{"compound": "CoAl₂O₄", "space_group": "No. 227", "system": "-3.6% strain along the [110] axis, no transverse cell relaxation", "method": "LDA", "remark": "doubtful", "effective mass of electrons [m₀]": 2.13}
{"compound": "Cs₃NbO₈", "space_group": "No. 121", "method": "PBEsol", "calculated smallest valence-to-conduction band gap at the same k-point [eV]": 2.846}
{"compound": "ordered InP₀.₅Sb₀.₅", "space_group": "No. 25", "method": "PBE", "atomic volume [A^3/atom]": 31.2}
{"compound": "EuAl₂Si₂", "space_group": "No. 164", "method": "PBEsol", "magnetic moment per atom [μB per atom]": 1.37, "measured": "saturation moment per atom = 1.4 μB (single crystal, in a saturating field, 2 K, SQUID magnetisation)"}
{"compound": "LaCuOS", "space_group": "No. 129", "system": "(001)-plane biaxial strain: -1%", "method": "HSE06", "calculated band gap [eV]": 2.91, "measured": "unstrained LaCuOS (tetragonal, P4/nmm): band gap = 3.14 eV (direct)"}
{"compound": "Fe₇Ru", "space_group": "No. 187", "system": "pressurized to 4 GPa", "method": "r2SCAN", "remark": "doubtful", "calculated band gap [eV]": 0.00}
{"compound": "InCuGa₂O₄", "space_group": "No. 187", "system": "(101̄0)-plane biaxial strain: +1.6%", "method": "PBEsol", "calculated band gap [eV]": 0.00}
{"compound": "ZrWTe₈", "space_group": "No. 89", "method": "SCAN", "remark": "doubtful: it includes the strain energy of another functional's geometry", "formation energy per atom [eV atom⁻¹]": -0.28}
{"compound": "CdZnSi₂O₆", "space_group": "No. 146", "method": "HSE06@PBE", "calculated smallest valence-to-conduction band gap at the same k-point [eV]": 4.972}
{"compound": "NaLiH₂S₂", "space_group": "No. 49", "method": "PET-OMat-S (machine-learned potential)", "atomic volume [A^3/atom]": 19.3}
{"compound": "In3AlN4", "space_group": "C2/m", "method": "PBE", "calculated band gap [eV]": 0.38}
{"compound": "PbZnTe₂", "space_group": "No. 160", "method": "PBE", "effective mass of electrons [m₀]": 0.39}